DFT results

At the DFT (PBEsol) level, orthorhombic ordered K0.75Na0.25CN (Fmm2, orthorhombic) shows a mean high-frequency relative permittivity of 2.152 and a directionally averaged long-wavelength refractive index of 1.467. At the r2SCAN+D3(BJ)-ATM level, monoclinic Hf1 Se2 (P2_1/c, monoclinic) (remark: doubtful) shows a mean high-frequency relative permittivity of 11.69 and a directionally averaged long-wavelength refractive index of 3.419. As measured, Hf1 Se2 (P-3m1) has an electronic permittivity of 7.25 (in the basal plane, FTIR micro-reflectance) and a refractive index of 2.84. At the HLE16 level, HgPbS (Pmn21) shows a mean high-frequency relative permittivity of 8.669 and a directionally averaged long-wavelength refractive index of 2.944. At the r2SCAN+D3(BJ) level, cubic Ba1 Mg1 Mo1 O6 Sr1 (F-43m, cubic) shows a mean high-frequency relative permittivity of 4.485, a directionally averaged long-wavelength refractive index of 2.118 and a refractive index difference ne − no of 0.000. According to r2SCAN meta-GGA, rhombohedral Al3 B1 Ga1 P5 (R3m, rhombohedral) (remark: doubtful) has a mean high-frequency relative permittivity of 8.402 and a directionally averaged long-wavelength refractive index of 2.899. At the DFT (PBEsol) level, monoclinic O16 Ta1 V3 Zn6 (Cm, monoclinic) shows a mean high-frequency relative permittivity of 4.820 and a directionally averaged long-wavelength refractive index of 2.196. According to DFT (PBEsol), Hf2ZrS6 (Cm) (+2% uniaxial strain along [100]) (remark: doubtful) has a mean high-frequency relative permittivity of 11.03 and a directionally averaged long-wavelength refractive index of 3.322. At the DFT (PBEsol) level, SrAg2S2 (P-3m1) (remark: doubtful) shows a mean high-frequency relative permittivity of 7.790, a mean phonon thermal conductivity κph at a temperature of 300 K of 0.852 W m-1 K-1, a lattice thermal conductivity κ⊥ (normal to c) at 300 K of 0.900 W m-1 K-1, a phonon thermal conductivity along the c-axis at 300 K of 0.756 W m-1 K-1, an isotopically pure lattice thermal conductivity κ_pure at 300 K, averaged over x, y and z of 0.854 W m-1 K-1 and a directionally averaged long-wavelength refractive index of 2.791.